Simulation summary

[CHGNet 0.3.0 (machine-learned potential)] Rb2KAu3Sb2 (#166), external pressure of 2 GPa: average volume per atom = 30.3 Å3/atom
[DFT (PBEsol)] zinc cyanamide (#166): average volume per atom = 10.5 Å3/atom; vs experiment: ZnCN2 (I-42d): volume 13.16 Å³/atom (293 K, diffraction)
[rSCAN] BaSrSTe (#160): average volume per atom = 35.2 Å3/atom
[DFT (PBEsol)] CsNaCdO2 (#12): average volume per atom = 18.6 Å3/atom
[SevenNet-l3i5 (machine-learned potential)] In3Al2AsSb4 (R3m): average volume per atom = 32.6 Å3/atom
[PET-MAD-S 1.6 (machine-learned potential)] InScAl3N5 (#160): average volume per atom = 12.2 Å3/atom
[GFN1-xTB (tight binding)] ordered Ge0.25Si0.75 (#42): average volume per atom = 23.7 Å3/atom
[DFT (PBEsol)] InGa3P3As (#160): average volume per atom = 22.0 Å3/atom
[PET-MAD-S 1.6 (machine-learned potential)] SnHgSe2 (#160): average volume per atom = 25.7 Å3/atom
[DFT (r2SCAN)] ordered Ta0.5Nb0.5V2 (#216): average volume per atom = 15.0 Å3/atom
[DFT (r2SCAN)] magnesium antimonide (#164), under uniaxial strain of +0.5% in the [0001] direction: average volume per atom = 26.3 Å3/atom; vs experiment: unstrained Mg3Sb2 (P-3m1): volume 26.18 Å³/atom (diffraction)
[PET-MAD-S 1.6 (machine-learned potential)] YCu3Zn2 (#65): average volume per atom = 15.3 Å3/atom
[hybrid DFT (HSE06)] Ti6Mo2CuNi3 (#107): average volume per atom = 14.3 Å3/atom
[SevenNet-l3i5 (machine-learned potential)] MgYPdAu (#216): average volume per atom = 20.2 Å3/atom
[hybrid DFT (HSE06)] SnV3C2Ge2 (Pmm2) (remark: doubtful: the cell isn't fully relaxed): average volume per atom = 17.4 Å3/atom
[DFT (LDA)] BaSe2S (Cc) (remark: doubtful: it relaxed to a cell whose proportions differ from the given one's by over 8%): average volume per atom = 28.8 Å3/atom
[DFT (r2SCAN)] CoAg7 (I4/mmm) (remark: not the ground state): average volume per atom = 16.7 Å3/atom
[DFT (r2SCAN)] In2Al2As3Bi (#160): average volume per atom = 27.7 Å3/atom
[DFT (LDA)] cadmium thiogallate (#111): average volume per atom = 21.5 Å3/atom; vs experiment: CdGa2S4 (I-4): volume 22.37 Å³/atom (diffraction)
[PET-OMat-S (machine-learned potential)] cesium lead iodide (#63): average volume per atom = 48.8 Å3/atom; vs experiment: CsPbI3 (Pnma): volume 44.51 Å³/atom (295 K, diffraction)
[GFN1-xTB (tight binding)] Ge3C (#166): average volume per atom = 18.6 Å3/atom
[HSE12s] CaPtSn (#129): average volume per atom = 24.6 Å3/atom
[r2SCAN+D3(BJ)] indium tantalate (#12): average volume per atom = 14.1 Å3/atom; vs experiment: InTaO4 (P2/c): volume 11.98 Å³/atom (diffraction)
[optB88-vdW] HgZn3S2Te2 (#156): average volume per atom = 26.6 Å3/atom
[MACE-MPA-0 (machine-learned potential)] Na2InSbI6 (#146): average volume per atom = 43.1 Å3/atom
[DFT (r2SCAN)] Ag3NbS4 (#217): average volume per atom = 19.6 Å3/atom
[r2SCAN-L] SrAuAs (#194): average volume per atom = 25.1 Å3/atom
[hybrid DFT (HSE06)] In2STe2 (#44): average volume per atom = 34.3 Å3/atom
[hybrid DFT (HSE06)] Li3Rh6SiGe2 (Immm): average volume per atom = 12.2 Å3/atom
[HISS] Ga6N2P3As (#156), +2% biaxial strain parallel to (0001): average volume per atom = 17.8 Å3/atom
[DFT (r2SCAN)] HfTeH2 (#160): average volume per atom = 13.8 Å3/atom
[DFT (r2SCAN)] BaSrMg2Ge2 (P4mm): average volume per atom = 27.6 Å3/atom